DFT results

| Formula | Space group | Case | Theory | Remark | Result | experimental value |
|---|---|---|---|---|---|---|
| tetragonal CaAl$_2$Te$_4$ | I422 | biaxially strained by +3% in the (110) plane | PET-OMAD-S (machine-learned potential) | - | volume 31.5 Å³ per atom | - |
| trigonal NbV$_2$S$_2$Se$_4$ | P3m1 | ISPIN = 1 | r²SCAN+D3(BJ) | doubtful: the average over energy may be far from the value at the Fermi level itself, and can even change the other way | density of states within about 0.4 eV of the Fermi level 0.738 states/eV per atom | - |
| orthorhombic ordered CaAl$_{1.5}$Ga$_{2.5}$ | Amm2 | biaxially strained by +2% in the (010) plane | r2SCAN meta-GGA | - | density of states within about 0.2 eV of the Fermi level 0.206 states/eV per atom; mean in-plane stress, positive in tension 2.286 GPa | - |
| MgAg2TeSe4 | Imma | +0.5% biaxial strain in the (010) plane | DFT (PBEsol) | - | density of states within about 0.4 eV of the Fermi level 0.342 states/eV per atom; energy relative to the unstrained cell 0.272 meV/atom; mean in-plane stress, positive in tension 0.418 GPa | - |
| tetragonal SrNiMnGe$_2$ | I$\bar{4}$m2 | biaxially strained by -1% in the (110) plane | DFT (PBEsol) | - | density of states within about 0.2 eV of the Fermi level 0.670 states/eV per atom; spin polarisation near the Fermi level 9.69 %; largest spin moment on one atom 2.694 μB; energy relative to the unstrained cell 1.463 meV/atom; mean in-plane stress, positive in tension -1.259 GPa | - |
| C40H60N2O6 | P-1 | - | HSE06+D3(BJ) | - | calculated band gap 1.77 eV | C40H60N2O6 (P-1): optical gap = 1.91 eV (film, optical absorption) |
| tetragonal Cr$_2$C | I4/mcm | - | DFT (PBEsol) | - | density 7.337 g/cm³; mean distance to the nearest neighbour 2.112 Å; lattice constant a 4.844 Å; lattice constant c 4.475 Å; mean distance from the Cr site to its 4 nearest neighbours 2.112 Å | - |
| TiSeS4 | P2/m | - | PET-OMAD-S+D3(BJ) (machine-learned potential) | doubtful: it relaxed to a cell whose proportions differ from the given one's by over 8% | shear modulus (Hill average) 32.94 GPa; Young's modulus (Hill average) 81.51 GPa; Poisson's ratio (Hill average) 0.237 | - |
| monoclinic NiPd$_3$Au$_3$Al | C2/c | - | r2SCAN meta-GGA | - | volume 15.2 Å³ per atom | - |
| tetragonal MgMnCu$_4$Zn$_2$ | P4/mmm | biaxially strained by -3% in the (100) plane | DFT (PBEsol) | - | density of states within about 0.4 eV of the Fermi level 0.365 states/eV per atom; largest spin moment on one atom 3.302 μB; energy relative to the unstrained cell 18.72 meV/atom; mean in-plane stress, positive in tension -8.011 GPa | - |
| orthorhombic MgAg$_2$SnTe$_3$Se | Amm2 | Cm ordering, 42% unlike pairs | r²SCAN+rVV10 | doubtful: it includes the strain energy of another functional's geometry | formation energy -0.38 eV per atom | - |
| Li2TaO3 | C2/m | C2/m order | HSE06 hybrid DFT | - | calculated band gap 1.47 eV | - |
| orthorhombic Ag$_2$POF$_5$ | Imm2 | - | SOGGA | - | calculated band gap 1.88 eV | - |
| Ag5Cu | P4/mmm | - | AM05 | without LO-TO splitting | highest zone-center phonon frequency 213 cm⁻¹ | - |
| trigonal Lu$_3$IrCo$_2$ | P$\bar{3}$m1 | - | DFT (PBEsol) | - | volume 17.2 Å³ per atom | - |
| trigonal SnC | P3m1 | - | r2SCAN meta-GGA | - | mean electron effective mass 0.09 electron masses | - |
| rhombohedral Nb$_5$Cr$_2$ | R$\bar{3}$m | - | PET-OMat-S (machine-learned potential) | - | elastic constant C44 49.69 GPa; Poisson's ratio (Hill average) 0.434; longitudinal speed of sound in a polycrystal 5.119 km/s; transverse speed of sound in a polycrystal 1.750 km/s; elastic Debye temperature 233.1 K | - |
| YbFCl | P4/nmm | at 12 GPa | Hartree-Fock | 4f levels left out | median energy of the optical transitions 20.66 eV | - |
| orthorhombic AgNCO | Cmcm | pressure: 2 GPa | HSE06+D3 | doubtful: it relaxed to a cell whose proportions differ from the given one's by over 8% | volume 14.3 Å³ per atom | - |
| tetragonal Ti$_4$MnAg$_3$ | P4/mmm | - | MACE-MPA-0 (machine-learned potential) | without LO-TO splitting | highest zone-center phonon frequency 229 cm⁻¹ | - |
| HfSnPt2Te8 | C2/m | - | r²SCAN+rVV10 | - | density of states within about 0.4 eV of the Fermi level 0.300 states/eV per atom | - |
| trigonal NiAgPd$_2$In$_2$ | P3m1 | biaxially strained by +2% in the (11$\bar{2}$0) plane | r2SCAN meta-GGA | - | density of states within about 0.2 eV of the Fermi level 0.431 states/eV per atom; energy relative to the unstrained cell 7.741 meV/atom; mean in-plane stress, positive in tension 3.548 GPa | - |
| monoclinic SnH$_7$N$_3$O$_3$ | P2$_1$/c | - | r2SCAN meta-GGA | - | calculated smallest direct gap 3.997 eV | - |
| monoclinic Al$_4$AsP$_3$S$_8$Se$_8$ | C2 | - | r2SCAN meta-GGA | - | density 3.208 g/cm³; mean distance to the nearest neighbour 2.171 Å; lattice constant a 18.04 Å; lattice constant b 9.019 Å; lattice constant c 8.165 Å; β of the conventional cell 114.9 ° | - |
| trigonal ordered Cd$_{0.375}$Zn$_{0.625}$S$_{0.5}$Se$_{0.5}$ | P3m1 | - | AM05 | doubtful: it includes the strain energy of another functional's geometry | formation energy -0.60 eV per atom | - |
| hexagonal NbW$_3$Se$_6$Te$_2$ | P$\bar{6}$m2 | - | rev-vdW-DF2 | - | formation energy -0.48 eV per atom | - |
| tetragonal CrIr$_4$ | I4/m | - | MACE-MPA-0 (machine-learned potential) | without LO-TO splitting | highest zone-center phonon frequency 200 cm⁻¹ | - |
| trigonal CoAg$_4$Cu$_3$ | P3m1 | - | PET-OMat-S (machine-learned potential) | - | volume 14.9 Å³ per atom | - |
| tetragonal CaYSeS | P4mm | - | SevenNet-0 (machine-learned potential) | - | shear modulus (Hill average) 31.13 GPa; Young's modulus (Hill average) 80.69 GPa; elastic constant C11 104.5 GPa; elastic constant C12 65.38 GPa; elastic constant C13 29.23 GPa; elastic constant C33 137.2 GPa | - |
| trigonal CsInBiH | P3m1 | - | vdW-DF-cx | doubtful: it includes the strain energy of another functional's geometry | formation energy -0.35 eV per atom | - |
| Li2Ga2S3Te | C2 | - | HSE06 hybrid DFT | - | calculated smallest direct gap 3.531 eV | - |
| Ta2Sn | I4/mmm | - | PET-OMat-S (machine-learned potential) | - | bulk modulus 159 GPa | - |